Relaxed structures from a DFT study of interstitial Cu in GeO2 (P42/mnm)

They can include metastable forms and reference structures, such as a clean host or a free molecule. Learned potentials proposed many of the starting structures, and made any amorphous part.

A periodic cell (CuGe78O156, charge +3), relaxed in r2SCAN with forces of up to 0.13 eV/Å left:
235
Lattice="0 13.235 2.8701 -13.235 0 2.8701 8.8233 4.4117 11.4803" pbc="T T T"
O -5.265 0.868 1.431
Ge -2.247 2.253 1.439
O -0.879 5.286 1.442
O -0.89 0.868 1.453
O 1.372 1.366 2.828
O -7.399 1.423 2.869
O -3.069 1.362 2.868
O -5.732 3.094 2.869
O -1.349 3.074 2.864
Ge -4.403 4.433 2.875
Ge -0.021 4.438 2.885
Ge -8.784 4.453 2.87
O -7.458 5.774 2.87
O -3.069 5.762 2.87
O 1.344 5.764 2.87
O -5.751 7.474 2.87
O -1.362 7.462 2.871
Ge -0.036 8.783 2.87
O -3.088 10.142 2.872
O -1.421 11.814 2.872
O -9.699 0.834 4.218
O 0.878 12.408 4.218
Ge -2.207 2.215 4.306
Ge 2.203 2.208 4.32
Ge -6.563 2.258 4.328
Ge -11.028 2.375 4.348
O -12.394 3.603 4.302
O -7.949 3.566 4.305
O -3.548 3.56 4.308
O 0.859 3.553 4.295
O -9.676 5.268 4.309
O -5.261 5.271 4.317
O -0.864 5.273 4.317
Ge -11.028 6.618 4.305
Ge -6.59 6.613 4.312
Ge -2.214 6.607 4.312
Ge 2.21 6.61 4.309
O -7.942 7.95 4.298
O -3.549 7.953 4.307
O 0.858 7.965 4.306
O -9.662 9.632 4.308
O -5.254 9.66 4.317
O -0.869 9.669 4.305
Ge -6.575 10.983 4.302
Ge -2.254 10.977 4.33
O -3.556 12.369 4.31
O -7.496 1.36 5.714
O -1.342 3.063 5.739
O 3.071 3.062 5.74
Ge 0.005 4.406 5.746
O -7.457 5.767 5.745
O -3.06 5.755 5.75
O 1.348 5.755 5.74
O -10.162 7.467 5.741
O -1.355 7.464 5.744
O 3.066 7.473 5.742
Ge -8.781 8.77 5.741
Ge -4.398 8.79 5.75
Ge -0.028 8.791 5.747
O -11.901 10.142 5.739
O -7.475 10.166 5.742
O -10.085 11.751 5.738
O -5.771 11.894 5.74
O -1.325 11.879 5.714
Cu -11.027 13.238 5.737
Ge -4.404 13.244 5.741
Ge -8.509 13.279 5.739
Ge 0.005 13.253 5.748
O -10.137 3.08 5.764
O -5.746 3.074 5.765
Ge -8.787 4.441 5.75
Ge -4.391 4.416 5.751
O -5.748 7.469 5.751
O -3.068 10.156 5.765
O 1.314 10.161 5.76
Ge -6.623 2.2 7.182
O 0.862 3.549 7.177
O -7.953 3.557 7.178
O -3.542 3.551 7.183
O 5.28 3.555 7.184
O -9.671 5.275 7.178
O -5.257 5.268 7.185
O -0.856 5.264 7.18
O 3.553 5.266 7.176
Ge -6.593 6.605 7.192
Ge -2.198 6.604 7.186
Ge 2.204 6.612 7.177
O -7.943 7.948 7.185
O -3.541 7.949 7.187
O 0.854 7.957 7.177
O -9.664 9.633 7.171
O -5.253 9.66 7.177
O -0.863 9.676 7.176
O 3.548 9.686 7.156
Ge -11.028 10.863 7.214
Ge -6.572 10.986 7.181
Ge -2.193 11.034 7.183
Ge 2.207 11.035 7.183
O -7.932 12.37 7.191
O -3.545 12.379 7.167
O 0.869 12.392 7.156
O -5.267 14.1 7.177
O -0.85 14.104 7.165
O -5.749 3.062 8.615
O -1.342 3.063 8.614
O 3.062 3.064 8.614
Ge -8.816 4.411 8.615
Ge -4.405 4.403 8.614
Ge 0.003 4.405 8.609
Ge 4.406 4.412 8.612
O -3.06 5.747 8.622
O -7.464 5.754 8.621
O 1.342 5.752 8.615
O 5.753 5.766 8.616
O -5.746 7.472 8.624
O -1.341 7.468 8.618
O 3.06 7.475 8.608
Ge -8.802 8.795 8.622
Ge -4.391 8.813 8.617
Ge 0.001 8.824 8.61
Ge 4.393 8.835 8.602
O -7.478 10.168 8.602
O -3.058 10.172 8.612
O 1.343 10.179 8.603
O -10.196 11.876 8.565
O -5.751 11.881 8.605
O -1.34 11.896 8.605
O 3.062 11.899 8.599
Ge -8.827 13.224 8.615
Ge -4.404 13.235 8.609
Ge -0.002 13.242 8.61
Ge 4.408 13.244 8.607
O -3.06 14.583 8.606
O 1.345 14.583 8.606
Ge -2.205 6.612 10.037
Ge 2.195 6.613 10.038
Ge 6.574 6.662 10.04
O 0.866 7.971 10.045
O 5.255 7.988 10.043
O -5.271 9.684 10.033
O -0.852 9.69 10.044
O 3.543 9.699 10.033
Ge -6.619 11.031 10.038
Ge -2.203 11.035 10.044
Ge 2.2 11.044 10.034
O -7.976 12.377 10.034
O -3.551 12.381 10.045
O 0.857 12.383 10.04
O 5.259 12.38 10.037
O -9.694 14.088 10.023
O -5.278 14.092 10.037
O -0.86 14.098 10.043
O 3.545 14.096 10.038
Ge -2.204 15.439 10.043
Ge 2.206 15.443 10.047
O 0.852 3.544 10.055
O -3.538 3.559 10.068
O -5.256 5.271 10.057
O -0.867 5.255 10.064
O 3.547 5.268 10.054
Ge -6.614 6.616 10.053
O -7.961 7.964 10.057
O -3.546 7.961 10.064
Ge -4.406 4.423 11.476
Ge -0.002 4.394 11.472
Ge 4.406 4.404 11.48
O -3.037 5.772 11.526
O 1.328 5.769 11.506
O 5.772 5.754 11.481
O -5.756 7.479 11.488
O -1.312 7.487 11.459
O 3.071 7.492 11.455
O 7.476 7.482 11.479
Ge -4.432 8.852 11.467
Ge 0.03 8.857 11.473
Ge 4.4 8.858 11.47
O -7.487 10.176 11.467
O -3.065 10.174 11.478
O 1.358 10.184 11.477
O 5.751 10.179 11.47
O -5.769 11.893 11.471
O -1.346 11.892 11.48
O 3.063 11.892 11.471
O 7.46 11.881 11.475
Ge -4.417 13.237 11.476
Ge -0.003 13.241 11.474
Ge 4.394 13.232 11.47
O -7.483 14.585 11.477
O -3.068 14.585 11.481
O 1.344 14.583 11.481
O 5.748 14.573 11.457
O -5.301 5.278 12.899
Ge 2.257 6.672 12.891
Ge -2.205 6.787 12.875
O -3.57 8.015 12.919
O 0.871 7.979 12.915
O 5.256 7.988 12.904
O -5.291 9.699 12.905
O -0.856 9.682 12.914
O 3.552 9.694 12.914
Ge -6.64 11.043 12.899
Ge -2.208 11.037 12.911
Ge 2.218 11.04 12.909
Ge 6.593 11.034 12.91
O -3.562 12.373 12.912
O 0.866 12.374 12.903
O 5.264 12.376 12.904
O -5.28 14.091 12.913
O -0.857 14.093 12.925
O 3.551 14.088 12.913
O 7.952 14.081 12.915
Ge -6.61 15.448 12.91
Ge -2.199 15.438 12.9
Ge 2.209 15.432 12.914
Ge 6.566 15.389 12.894
O 5.269 16.782 12.914
O -0.874 5.243 13.001
Ge -4.453 8.877 14.349
O -3.071 10.18 14.35
O -1.342 11.883 14.35
Ge -4.445 13.206 14.341
Ge 0.023 13.209 14.335
Ge 4.406 13.215 14.346
O -3.095 14.568 14.326
O -3.149 5.899 14.351
O -1.332 7.506 14.351
O 1.35 14.573 14.356
O -5.737 16.287 14.379
O -1.369 16.281 14.392
O 3.071 16.285 14.353
Ge 8.512 17.605 14.351
Ge -2.205 15.273 15.743
O -3.556 12.379 15.782
O 0.892 16.779 15.768
O -3.534 16.814 15.872

A periodic cell (CuGe78O156, charge +2, atomic moments summing to 1 μB), relaxed in r2SCAN:
235
Lattice="0 13.235 2.8701 -13.235 0 2.8701 8.8233 4.4117 11.4803" pbc="T T T"
O -5.266 0.865 1.432
Ge -2.238 2.244 1.44
O -0.881 5.288 1.441
O -0.897 0.861 1.452
O 1.362 1.366 2.834
O -7.403 1.41 2.87
O -3.071 1.361 2.87
O -5.736 3.09 2.87
O -1.347 3.074 2.867
Ge -8.791 4.445 2.87
Ge -4.403 4.429 2.875
Ge -0.02 4.441 2.885
O -7.459 5.768 2.869
O -3.069 5.763 2.871
O 1.343 5.768 2.873
O -5.753 7.472 2.869
O -1.363 7.467 2.872
Ge -0.031 8.79 2.871
O -3.086 10.146 2.871
O -1.419 11.826 2.872
O -9.68 0.85 4.244
O 0.858 12.391 4.245
Ge -2.206 2.213 4.306
Ge 2.199 2.21 4.314
Ge -6.572 2.251 4.327
Ge -11.04 2.355 4.335
O -12.391 3.617 4.311
O -7.952 3.564 4.306
O -3.547 3.56 4.308
O 0.855 3.556 4.298
O -9.676 5.27 4.309
O -5.261 5.271 4.315
O -0.866 5.276 4.319
Ge -11.029 6.618 4.305
Ge -6.595 6.611 4.311
Ge -2.215 6.612 4.312
Ge 2.208 6.612 4.31
O -7.942 7.947 4.299
O -3.551 7.955 4.306
O 0.856 7.964 4.309
O -9.666 9.618 4.299
O -5.261 9.663 4.314
O -0.869 9.672 4.307
Ge -6.586 10.992 4.3
Ge -2.249 10.985 4.328
O -3.557 12.371 4.309
O -7.486 1.361 5.723
O -1.343 3.064 5.74
O 3.067 3.063 5.739
Ge -8.797 4.435 5.749
Ge 0.003 4.408 5.746
O -7.459 5.761 5.745
O 1.347 5.755 5.741
O -10.163 7.466 5.742
O -5.748 7.467 5.749
O -1.355 7.468 5.745
O 3.066 7.468 5.746
Ge -8.787 8.775 5.741
Ge -4.403 8.795 5.748
Ge -0.022 8.798 5.747
O -11.902 10.136 5.739
O -7.477 10.166 5.741
O -10.06 11.707 5.738
O -5.766 11.888 5.74
O -1.337 11.877 5.723
Cu -11.027 13.237 5.734
Ge -4.406 13.241 5.742
Ge 0.005 13.242 5.743
Ge -8.55 13.275 5.739
O -10.15 3.082 5.758
O -5.745 3.075 5.762
Ge -4.393 4.415 5.75
O -3.061 5.757 5.75
O -3.073 10.157 5.761
O 1.325 10.158 5.755
Ge -6.621 2.202 7.18
O -7.957 3.555 7.179
O -3.543 3.552 7.184
O 0.86 3.55 7.179
O 5.275 3.553 7.182
O -9.673 5.275 7.179
O -5.258 5.266 7.185
O -0.858 5.266 7.181
O 3.552 5.266 7.177
Ge -6.597 6.604 7.189
Ge -2.2 6.608 7.186
Ge 2.203 6.611 7.177
O -7.942 7.946 7.184
O -3.545 7.952 7.185
O 0.853 7.957 7.178
O -9.668 9.619 7.179
O -5.259 9.662 7.176
O -0.863 9.678 7.176
O 3.55 9.682 7.16
Ge -11.018 10.882 7.202
Ge -6.583 10.994 7.18
Ge -2.198 11.033 7.18
Ge 2.209 11.033 7.178
O -7.927 12.377 7.191
O -3.549 12.379 7.17
O 0.869 12.387 7.16
O -5.268 14.099 7.177
O -0.852 14.1 7.164
O -5.752 3.062 8.615
O -1.342 3.063 8.614
O 3.061 3.064 8.613
Ge -8.819 4.411 8.615
Ge -4.406 4.403 8.617
Ge 0.002 4.407 8.613
Ge 4.407 4.412 8.611
O -3.062 5.75 8.621
O -7.464 5.752 8.621
O 1.343 5.753 8.616
O 5.753 5.765 8.614
O -5.748 7.47 8.622
O -1.344 7.47 8.618
O 3.061 7.475 8.609
Ge -8.803 8.793 8.622
Ge -4.397 8.815 8.616
Ge 0 8.823 8.61
Ge 4.397 8.832 8.604
O -7.479 10.168 8.604
O -3.061 10.173 8.611
O 1.344 10.176 8.602
O -10.188 11.875 8.571
O -5.752 11.882 8.607
O -1.343 11.894 8.605
O 3.063 11.897 8.6
Ge -8.829 13.235 8.611
Ge -4.407 13.235 8.61
Ge -0.002 13.24 8.607
Ge 4.407 13.243 8.604
O -3.061 14.583 8.607
O 1.343 14.583 8.606
Ge -2.209 6.614 10.041
Ge 2.199 6.614 10.04
Ge 6.584 6.653 10.041
O 0.863 7.969 10.045
O 5.26 7.985 10.044
O -5.275 9.686 10.033
O -0.853 9.69 10.042
O 3.546 9.695 10.035
Ge -6.622 11.034 10.038
Ge -2.203 11.036 10.043
Ge 2.201 11.039 10.034
O -7.976 12.38 10.033
O -3.551 12.381 10.044
O 0.858 12.381 10.038
O 5.258 12.381 10.036
O -9.695 14.092 10.028
O -5.275 14.094 10.04
O -0.859 14.097 10.041
O 3.544 14.095 10.037
Ge -2.204 15.439 10.044
Ge 2.204 15.443 10.046
O 0.852 3.547 10.056
O -3.539 3.555 10.064
O -5.258 5.268 10.059
O -0.868 5.26 10.06
O 3.549 5.268 10.051
Ge -6.612 6.614 10.053
O -7.96 7.962 10.057
O -3.55 7.965 10.06
Ge -4.405 4.412 11.481
Ge -0.004 4.405 11.476
Ge 4.406 4.407 11.48
O -3.047 5.772 11.52
O 1.338 5.771 11.497
O 5.767 5.759 11.481
O -5.755 7.479 11.487
O -1.325 7.489 11.464
O 3.075 7.49 11.46
O 7.477 7.481 11.48
Ge 0.022 8.849 11.473
Ge -4.431 8.854 11.468
Ge 4.404 8.853 11.472
O -7.487 10.177 11.469
O -3.066 10.179 11.475
O 1.356 10.179 11.476
O 5.75 10.18 11.472
O -5.77 11.895 11.471
O -1.346 11.892 11.479
O 3.062 11.89 11.471
O 7.46 11.886 11.476
Ge -4.415 13.236 11.477
Ge -0.003 13.239 11.474
Ge 4.394 13.232 11.471
O -7.482 14.585 11.478
O -3.066 14.583 11.481
O 1.343 14.583 11.48
O 5.746 14.572 11.461
O -5.307 5.271 12.9
Ge 2.249 6.664 12.893
Ge -2.216 6.768 12.888
O -3.566 8.029 12.911
O 0.869 7.976 12.914
O 5.262 7.985 12.906
O -5.292 9.701 12.907
O -0.856 9.683 12.912
O 3.553 9.692 12.914
Ge -6.637 11.043 12.902
Ge -2.208 11.035 12.911
Ge 2.216 11.035 12.909
Ge 6.596 11.036 12.91
O -3.561 12.373 12.912
O 0.866 12.371 12.902
O 5.263 12.376 12.906
O -5.277 14.092 12.913
O -0.854 14.091 12.922
O 3.548 14.088 12.913
O 7.954 14.084 12.915
Ge -6.613 15.445 12.913
Ge -2.197 15.437 12.905
Ge 2.206 15.435 12.915
Ge 6.573 15.397 12.895
O 5.268 16.783 12.914
O -0.854 5.259 12.974
Ge -4.448 8.872 14.349
O -3.071 10.181 14.349
O -1.342 11.879 14.347
Ge -4.438 13.212 14.342
Ge 0.021 13.206 14.336
Ge 4.404 13.219 14.347
O -3.084 14.565 14.332
O -3.174 5.941 14.351
O -1.332 7.512 14.351
O 1.348 14.573 14.354
O -5.748 16.286 14.369
O -1.361 16.281 14.386
O 3.072 16.286 14.351
Ge 8.552 17.608 14.352
O -3.558 12.377 15.782
Ge -2.194 15.291 15.755
O -3.555 16.797 15.846
O 0.898 16.787 15.768

A periodic cell (CuGe78O156, charge +1), relaxed in r2SCAN with forces of up to 0.12 eV/Å left:
235
Lattice="0 13.235 2.8701 -13.235 0 2.8701 8.8233 4.4117 11.4803" pbc="T T T"
Ge -0.003 0.005 0.002
O -5.16 0.942 1.438
O -0.859 0.865 1.438
Ge -2.178 2.231 1.443
O -0.854 5.274 1.441
O -7.476 1.346 2.839
O -3.038 1.355 2.874
O 1.342 1.354 2.87
O -5.762 3.092 2.89
O -1.337 3.077 2.88
Ge -8.848 4.438 2.882
Ge -4.394 4.428 2.875
Ge 0.009 4.417 2.878
O -7.483 5.767 2.874
O -3.053 5.758 2.872
O 1.347 5.76 2.876
O -5.751 7.469 2.87
O -1.343 7.467 2.875
Ge -0.001 8.803 2.875
O -1.347 11.883 2.87
O -9.696 0.874 4.319
Ge -11.045 2.223 4.307
Ge -6.628 2.199 4.308
Ge -2.197 2.212 4.314
Ge 2.206 2.205 4.304
O -12.379 3.564 4.306
O -7.975 3.552 4.297
O -3.55 3.554 4.306
O 0.863 3.554 4.31
O -9.689 5.28 4.315
O -5.263 5.274 4.307
O -0.851 5.267 4.313
Ge -11.039 6.619 4.308
Ge -6.614 6.615 4.307
Ge -2.192 6.604 4.313
Ge 2.207 6.611 4.312
O -3.532 7.946 4.306
O -7.963 7.975 4.307
O 0.859 7.954 4.313
O -5.232 9.618 4.31
O -9.689 9.687 4.309
O -0.856 9.666 4.31
Ge -6.563 10.851 4.335
Ge -2.186 11.007 4.306
O -3.523 12.378 4.308
O 0.844 12.375 4.311
O -10.175 3.069 5.74
O -5.763 3.059 5.734
O -1.343 3.066 5.746
O 3.068 3.063 5.738
Ge -8.824 4.409 5.742
Ge -4.412 4.408 5.742
Ge 0.007 4.408 5.746
O -7.479 5.759 5.737
O -3.059 5.752 5.747
O 1.35 5.754 5.748
O -10.18 7.473 5.742
O -5.754 7.47 5.743
O 3.062 7.474 5.745
Ge -8.845 8.808 5.746
Ge 0.002 8.811 5.747
O -3.063 10.164 5.739
O 1.341 10.164 5.749
O -5.74 11.869 5.738
O -1.346 11.883 5.741
Ge -0.001 13.238 5.744
O -1.343 7.467 5.75
Ge -4.379 8.787 5.758
O -7.471 10.14 5.761
O -11.905 10.153 5.751
O -10.237 11.896 5.76
Ge -8.9 13.245 5.766
Ge -4.364 13.243 5.755
Ge -6.621 2.206 7.174
Ge -2.205 2.208 7.176
O 0.865 3.548 7.182
O -7.965 3.552 7.172
O -3.555 3.551 7.177
O 5.271 3.556 7.174
O -9.68 5.27 7.176
O -5.275 5.267 7.173
O -0.848 5.261 7.187
O 3.554 5.271 7.175
Ge -6.621 6.615 7.174
Ge -2.197 6.603 7.183
Ge 2.206 6.615 7.178
O -7.974 7.96 7.176
O -3.542 7.955 7.19
O 0.86 7.958 7.184
O -9.688 9.683 7.175
O -5.265 9.679 7.166
O -0.859 9.676 7.176
O 3.551 9.682 7.177
Ge -11.051 11.021 7.188
Ge -6.617 11.038 7.186
Ge -2.199 11.023 7.176
Ge 2.204 11.03 7.18
O -7.977 12.383 7.165
O -3.545 12.377 7.181
O 0.857 12.378 7.177
O -5.271 14.091 7.164
O -0.856 14.096 7.179
O -5.764 3.062 8.607
O -1.348 3.056 8.62
O 3.069 3.064 8.606
Ge -8.821 4.41 8.607
Ge -4.42 4.412 8.609
Ge 0.01 4.398 8.615
Ge 4.416 4.419 8.6
O -7.478 5.759 8.608
O -3.073 5.761 8.612
O 1.355 5.751 8.624
O 5.758 5.775 8.611
O -5.762 7.479 8.606
O -1.347 7.475 8.615
O 3.071 7.473 8.614
Ge -8.828 8.823 8.611
Ge -4.42 8.831 8.608
Ge -0.001 8.826 8.611
Ge 4.415 8.829 8.61
O -7.479 10.176 8.607
O -3.068 10.174 8.607
O 1.346 10.172 8.612
O -10.178 11.887 8.612
O -5.763 11.895 8.61
O -1.348 11.89 8.609
O 3.062 11.888 8.612
Ge -8.829 13.229 8.615
Ge -4.413 13.243 8.611
Ge 0.001 13.236 8.612
Ge 4.408 13.235 8.609
O -7.481 14.578 8.607
O -3.065 14.587 8.611
O 1.349 14.583 8.61
O -3.566 3.55 10.038
O -5.277 5.272 10.044
O -0.89 5.277 10.026
Ge -6.621 6.622 10.039
Ge -2.232 6.64 10.042
Ge 2.207 6.637 10.04
Ge 6.643 6.644 10.031
O -7.966 7.97 10.044
O -3.563 7.98 10.043
O 0.856 7.979 10.05
O 5.274 7.968 10.047
O -5.276 9.693 10.039
O -0.868 9.693 10.037
O 3.555 9.683 10.046
Ge -6.624 11.032 10.045
Ge -2.213 11.04 10.04
Ge 2.203 11.03 10.046
O -7.97 12.376 10.045
O -3.56 12.38 10.042
O 0.857 12.379 10.049
O 5.271 12.372 10.04
O -9.684 14.092 10.043
O -5.276 14.094 10.041
O -0.859 14.095 10.047
O 3.554 14.09 10.045
Ge 2.213 15.438 10.038
O 0.854 3.559 10.089
O 3.565 5.258 10.072
Ge 4.571 4.423 11.444
Ge -4.419 4.41 11.476
Ge -0.178 4.397 11.467
O -3.073 5.766 11.476
O 1.289 5.839 11.487
O 5.811 5.783 11.473
O -5.754 7.49 11.468
O -1.357 7.489 11.476
O 3.068 7.497 11.479
O 7.487 7.495 11.479
Ge -4.417 8.845 11.475
Ge -0.023 8.849 11.472
Ge 4.429 8.84 11.48
O -7.476 10.171 11.479
O -3.068 10.179 11.475
O 1.34 10.176 11.482
O 5.768 10.171 11.48
O -5.764 11.888 11.476
O -1.353 11.893 11.479
O 3.067 11.879 11.479
Ge -4.425 13.231 11.476
Ge -0.007 13.234 11.482
Ge 4.417 13.222 11.47
O -7.48 14.582 11.478
O -3.074 14.573 11.47
O 1.345 14.584 11.478
O 5.761 14.575 11.479
Cu 2.167 4.236 12.323
O -5.268 5.277 12.91
O -0.904 5.3 12.92
Ge -2.236 6.649 12.915
Ge 2.186 6.758 12.933
O -3.564 7.983 12.911
O 0.836 8.012 12.922
O 5.275 7.966 12.918
O -5.272 9.692 12.913
O -0.874 9.697 12.915
O 3.553 9.679 12.918
Ge -6.618 11.031 12.912
Ge -2.216 11.038 12.912
Ge 2.204 11.031 12.916
Ge 6.631 11.022 12.916
O -3.559 12.376 12.91
O 0.856 12.383 12.92
O 5.287 12.359 12.903
O 3.556 14.048 12.905
O -5.276 14.088 12.912
O -0.861 14.1 12.922
O 7.967 14.077 12.918
Ge -6.619 15.438 12.912
Ge -2.242 15.418 12.903
Ge 2.226 15.41 12.892
Ge 6.642 15.419 12.907
O 5.339 16.805 12.874
O -3.067 10.176 14.349
O -5.757 11.882 14.348
Ge -4.419 13.223 14.347
Ge 4.446 13.199 14.334
O 5.763 14.575 14.345
O 3.258 16.159 14.267
O -5.746 16.284 14.343
O -1.429 16.288 14.339
O -3.076 5.772 14.352
O -1.358 7.49 14.351
Ge -4.412 8.84 14.352
O -1.356 11.888 14.353
Ge -0.018 13.226 14.353
O -3.082 14.563 14.352
O 1.364 14.574 14.352
O -3.557 12.368 15.786
Ge -2.243 15.42 15.799
O 0.601 16.663 15.824
O -3.567 16.785 15.787

A periodic cell (CuGe32O64, charge +3), relaxed in HSE06 with forces of up to 0.19 eV/Å left:
97
Lattice="0 8.8233 -5.7402 8.8233 0 -5.7402 -8.8233 0 -5.7402" pbc="T T T"
O 0.893 8.017 -15.884
O -1.31 7.462 -14.373
O 1.321 5.763 -14.333
Ge 4.405 8.81 -14.341
O 0.85 3.596 -12.915
O -0.857 5.265 -12.917
Ge -2.154 6.607 -12.915
Ge 2.21 6.631 -12.904
O -3.506 7.982 -12.932
O 0.874 7.992 -12.927
O 5.262 7.96 -12.926
O 1.285 1.464 -11.481
O -1.346 3.049 -11.481
O 3.066 3.09 -11.48
Ge -4.379 4.394 -11.481
Ge -0.021 4.439 -11.48
Ge 4.431 4.444 -11.481
O -3.053 5.785 -11.481
O 1.343 5.781 -11.481
O 5.748 5.762 -11.481
O -5.684 7.368 -11.48
O 7.403 7.416 -11.481
O -1.339 7.494 -11.481
O 3.068 7.472 -11.481
Ge 4.406 8.813 -11.481
Ge 8.505 8.783 -11.481
O 5.285 3.57 -10.051
Ge 2.209 6.63 -10.057
O -0.895 0.851 -10.029
Ge -2.246 2.225 -10.048
Ge 2.21 2.374 -9.997
O -3.543 3.568 -10.044
O 0.85 3.596 -10.046
O -5.25 5.236 -10.047
O -0.857 5.265 -10.044
O 3.554 5.267 -10.035
Ge -6.61 6.458 -9.999
Ge -2.154 6.607 -10.046
Ge 6.584 6.583 -10.021
O -3.505 7.981 -10.029
O 0.873 7.992 -10.034
O 5.262 7.96 -10.035
Ge 0.018 0.023 -8.601
O -3.089 1.371 -8.589
O 1.377 1.376 -8.647
O 5.735 1.371 -8.632
O -5.721 3.069 -8.629
O -1.343 3.063 -8.633
O 3.102 3.071 -8.592
O 7.48 3.063 -8.588
Ge -4.375 4.418 -8.599
Ge -0.025 4.414 -8.599
Ge 4.448 4.419 -8.622
Ge 8.798 4.414 -8.622
O -3.058 5.769 -8.633
O 1.322 5.763 -8.629
O 5.766 5.769 -8.588
O -5.777 7.455 -8.647
O -1.311 7.462 -8.589
O 3.046 7.455 -8.574
Ge 4.405 8.809 -8.62
O 3.549 0.84 -7.187
O -0.839 0.872 -7.186
Ge -2.16 2.249 -7.2
Ge 2.214 2.202 -7.166
Ge 6.577 2.226 -7.173
Ge -6.613 2.374 -7.224
O -3.538 3.57 -7.169
O 0.869 3.566 -7.186
O 5.28 3.568 -7.177
O 3.573 5.237 -7.175
O -5.269 5.266 -7.186
O -0.862 5.263 -7.17
Ge 2.213 6.458 -7.222
Ge -2.24 6.583 -7.201
O -5.293 0.815 -7.077
O 0.89 8.016 -7.079
Cu -6.612 0.004 -5.74
Ge 0.017 0.019 -5.741
Ge -4.082 0.051 -5.74
O 5.761 1.337 -5.74
O -2.98 1.417 -5.741
O 1.356 1.361 -5.74
O -1.324 3.071 -5.741
O 3.08 3.05 -5.741
Ge -0.008 4.388 -5.741
O 1.355 5.741 -5.74
O -5.291 0.817 -4.402
O 3.549 0.84 -4.294
O -0.839 0.872 -4.295
Ge -2.16 2.249 -4.282
Ge 2.214 2.202 -4.315
O 0.869 3.566 -4.295
O -0.862 5.263 -4.312
Ge 0.018 0.023 -2.88
O 1.377 1.376 -2.834
O -0.895 0.851 -1.453

A periodic cell (CuGe32O64, charge +2, net moment 1 μB), relaxed in HSE06 with forces of up to 0.18 eV/Å left:
97
Lattice="0 8.8233 -5.7402 8.8233 0 -5.7402 -8.8233 0 -5.7402" pbc="T T T"
O 0.85 7.991 -15.845
O -1.333 7.458 -14.359
O 1.326 5.764 -14.336
Ge 4.397 8.822 -14.343
O 0.848 3.615 -12.917
O -0.867 5.269 -12.91
Ge -2.174 6.605 -12.909
Ge 2.207 6.627 -12.904
O -3.509 7.981 -12.923
O 0.866 7.983 -12.918
O 5.253 7.964 -12.92
O 1.247 1.528 -11.474
O -1.35 3.052 -11.474
O 3.066 3.096 -11.474
Ge -4.393 4.388 -11.474
Ge -0.023 4.438 -11.474
Ge 4.421 4.435 -11.474
O -3.065 5.775 -11.474
O 1.34 5.782 -11.474
O 5.74 5.761 -11.474
O -5.661 7.299 -11.474
O 7.392 7.429 -11.474
O -1.346 7.483 -11.474
O 3.062 7.471 -11.474
Ge 4.399 8.817 -11.474
Ge 8.535 8.783 -11.474
O -0.907 0.845 -10.025
Ge -2.242 2.221 -10.041
Ge 2.186 2.351 -10.009
O -3.549 3.558 -10.038
O 0.848 3.615 -10.031
O 5.28 3.564 -10.045
O -5.264 5.211 -10.031
O -0.867 5.269 -10.038
O 3.552 5.265 -10.03
Ge -6.602 6.475 -10.011
Ge -2.174 6.605 -10.04
Ge 2.207 6.627 -10.045
Ge 6.575 6.589 -10.015
O -3.509 7.981 -10.025
O 0.866 7.983 -10.03
O 5.252 7.964 -10.028
Ge 0.01 0.004 -8.603
O -3.082 1.369 -8.59
O 1.358 1.371 -8.637
O 5.741 1.369 -8.618
O -5.742 3.063 -8.612
O -1.346 3.064 -8.623
O 3.082 3.063 -8.596
O 7.477 3.064 -8.585
Ge -4.39 4.404 -8.592
Ge -0.026 4.422 -8.592
Ge 4.433 4.404 -8.616
Ge 8.797 4.422 -8.616
O -3.071 5.761 -8.623
O 1.327 5.764 -8.612
O 5.753 5.762 -8.585
O -5.775 7.455 -8.637
O -1.333 7.458 -8.59
O 3.048 7.454 -8.571
Ge 4.397 8.822 -8.605
O 3.541 0.843 -7.178
O -0.846 0.862 -7.181
Ge -2.168 2.237 -7.193
Ge 2.201 2.2 -7.165
Ge 6.582 2.221 -7.167
Ge -6.637 2.352 -7.198
O -3.543 3.563 -7.163
O 0.856 3.561 -7.178
O 5.275 3.558 -7.17
O 3.559 5.212 -7.177
O -5.272 5.265 -7.178
O -0.873 5.263 -7.163
Ge 2.221 6.475 -7.197
Ge -2.248 6.589 -7.194
O -5.266 0.835 -7.103
O 0.849 7.991 -7.104
Cu -6.62 0.001 -5.735
Ge -4.127 0.043 -5.734
Ge 0.008 0.01 -5.734
O 5.752 1.342 -5.734
O -2.985 1.397 -5.734
O 1.345 1.356 -5.734
O 3.067 3.044 -5.734
O -1.333 3.066 -5.734
Ge -0.014 4.391 -5.734
O 1.341 5.73 -5.734
O -5.266 0.836 -4.364
O 3.541 0.843 -4.29
O -0.845 0.862 -4.288
Ge -2.168 2.238 -4.275
Ge 2.201 2.2 -4.303
O 0.855 3.561 -4.29
O -0.873 5.263 -4.305
Ge 0.01 0.004 -2.866
O 1.358 1.371 -2.831
O -0.907 0.845 -1.443
